Simulation summary

Q: What does vdW-DF2 give for parawollastonite-type cadmium metasilicate?
A: The calculated VBM–CBM gap is 2.36 eV.
When it is measured, the band gap is 5.1 eV (powder, 10 K, synchrotron UV-VUV luminescence excitation edge).

Task: estimate the PBEsol+DMFT at 600 K with a fixed double counting, paramagnetic result for iron pyrite (FeS2) (r²SCAN-relaxed geometry).
Answer: calculated VBM–CBM gap 0.70 eV

Task: estimate the HSE06 result for argyrodite-type Ag7AsS6 (r²SCAN-relaxed geometry).
Answer: calculated VBM–CBM gap 1.53 eV

Task: estimate the G₀W₀@HSE06 result for Bi7F11O5 [C2, monoclinic] (r²SCAN-relaxed geometry).
Answer: calculated VBM–CBM gap 6.43 eV
As measured, it has a band gap of 4.05 eV (UV-vis diffuse reflectance).

Task: estimate the HSE06 result for tetragonal bismuth oxychloride (geometry optimized at the r²SCAN+rVV10 level).
Answer: calculated VBM–CBM gap 3.58 eV
As measured, it has a band gap of 3.46 eV (298 K, indirect, optical absorption).

Task: estimate the G₀W₀@r2SCAN result for chalcopyrite AgFeSe2 (r²SCAN-relaxed geometry).
Answer: calculated VBM–CBM gap 1.28 eV
As measured, it has a band gap of 0.23 eV (chalcopyrite).

Task: estimate the PBE0 result for BaS2Sn [P2_1/c, monoclinic].
Answer: calculated VBM–CBM gap 2.90 eV
In experiments on BaS2Sn (P21/c), the band gap is 2.4 eV (monoclinic).

Task: estimate the B3LYP result for cubic perovskite cesium lead chloride (geometry optimized at the r²SCAN+rVV10 level).
Answer: calculated VBM–CBM gap 3.12 eV

Task: estimate the B3LYP result for Ag2GeS3 [Cmc2_1, orthorhombic] (r²SCAN-relaxed geometry).
Answer: calculated VBM–CBM gap 1.89 eV
Measurements on it find an optical gap of 2.04 eV (extrapolated as for an indirect gap, at an unstated temperature, by diffuse reflectance, on a polycrystalline sample).

Task: estimate the revPBE result for calcite-type nickel carbonate.
Answer: calculated VBM–CBM gap 1.70 eV

Task: estimate the rev-vdW-DF2 result for bixbyite dysprosium oxide (remark: 4f levels left out).
Answer: calculated VBM–CBM gap 3.88 eV
When it is measured, the band gap is 4.9 eV.

Task: estimate the r2SCANh result for Mn5O12Si3 garnet.
Answer: calculated VBM–CBM gap 2.09 eV

Task: estimate the HSE06, corrected for spin-orbit coupling result for rock-salt CaTe [Fm-3m].
Answer: calculated VBM–CBM gap 2.03 eV
As measured, it has an optical gap of 4.1 eV.

Q: What does rVV10 give for pyrophanite (manganese titanate) [R-3, rhombohedral]?
A: The calculated VBM–CBM gap is 1.20 eV.

Q: What does r2SCAN0 give for alpha-sodium metavanadate?
A: The calculated VBM–CBM gap is 6.11 eV.
Experiment gives it a band gap of 3.1 eV (powder, 295 K, diffuse reflectance).

Task: estimate the HISS result for zinc-blende HgSe [F-43m] (on the r2SCAN+rVV10 structure).
Answer: calculated VBM–CBM gap 0.13 eV
Experimentally, it has a band gap of 0.0 eV (zero-gap material).

Task: estimate the r2SCANh result for alpha-MgH2 [P42/mnm].
Answer: calculated VBM–CBM gap 5.03 eV

Q: What does rev-vdW-DF2 give for rock-salt EuS [Fm-3m]?
A: The calculated VBM–CBM gap is 0.00 eV.
Experiment gives it an optical gap of 1.64 eV (at an unstated temperature, by optical absorption).

Q: What does PBEsol with ACBN0's U's give for bixbyite yttrium oxide (r²SCAN-relaxed geometry)?
A: The calculated VBM–CBM gap is 6.54 eV.
In experiments on it, the band gap is 5.6 eV (cubic).

Q: What does r2SCAN with spin-orbit coupling give for HgIn2Te4 [I-42m] (on the r2SCAN+rVV10 structure)?
A: The calculated VBM–CBM gap is 0.64 eV.
When it is measured, the band gap is 0.9 eV (defect stannite, single crystal, 300 K, direct, E perpendicular to c, electroreflectance).

Task: estimate the r2SCAN0 result for brownmillerite dicalcium ferrite.
Answer: calculated VBM–CBM gap 4.73 eV

Q: What does G₀W₀@r2SCAN give for Na2S6Sn2Zn [Fdd2, orthorhombic] (geometry optimized at the r²SCAN+rVV10 level)?
A: The calculated VBM–CBM gap is 3.41 eV.
As measured, Na2S6Sn2Zn (Fdd2) has a band gap of 2.71 eV (orthorhombic).

Q: What does PBEsol with its own U and V give for PtSe2 [P-3m1] (on the r2SCAN+rVV10 structure)?
A: The calculated VBM–CBM gap is 0.00 eV.
Experimentally, PtSe2 (1T, P-3m1) has a band gap of 0.62 eV (film, bilayer, scanning tunneling spectroscopy).

Q: What does LDA give for La3Te4 [I-43d, cubic]?
A: The calculated VBM–CBM gap is 0.00 eV.

Q: What does DD-RSH-CAM with spin-orbit coupling give for K2CuNbS4 [Fddd] (on the r2SCAN+rVV10 structure)?
A: The calculated VBM–CBM gap is 4.02 eV.

Q: What does G₀W₀@r2SCAN give for K2Te [Fm-3m] (on the r2SCAN+rVV10 structure)?
A: The calculated VBM–CBM gap is 4.02 eV.

Q: What does optB86b-vdW give for NbBr5 (niobium pentabromide) [P-1, triclinic]?
A: The calculated VBM–CBM gap is 1.48 eV.
Measurements on NbBr5 (phase not stated) find a band gap of 2.0 eV.

Q: What does B3LYP give for rocksalt sodium chloride [Fm-3m, cubic]?
A: The calculated VBM–CBM gap is 6.67 eV.
In experiments on NaCl (Fm-3m), the band gap is 8.9 eV.

Q: What does rVV10 give for N8Si5Sr2 [Pmn2_1, orthorhombic]?
A: The calculated VBM–CBM gap is 2.97 eV.
Measurements on it find an optical gap of 4.4 eV (approximate, reflection spectrum).

Task: estimate the rev-vdW-DF2 result for rocksalt lead selenide.
Answer: calculated VBM–CBM gap 0.33 eV
Experiment gives it a band gap of 0.26 eV (295 K, optical absorption edge).

Q: What does vdW-DF-cx give for Ba3Ho2P4S16 [Pbcn, orthorhombic] (remark: 4f levels left out)?
A: The calculated VBM–CBM gap is 2.25 eV.

Task: estimate the G₀W₀@r2SCAN result for BaIn2O4 [P2_1/c, monoclinic] (r²SCAN-relaxed geometry).
Answer: calculated VBM–CBM gap 3.09 eV
Experiment gives it a band gap of 2.8 eV (monoclinic, powder, diffuse reflectance).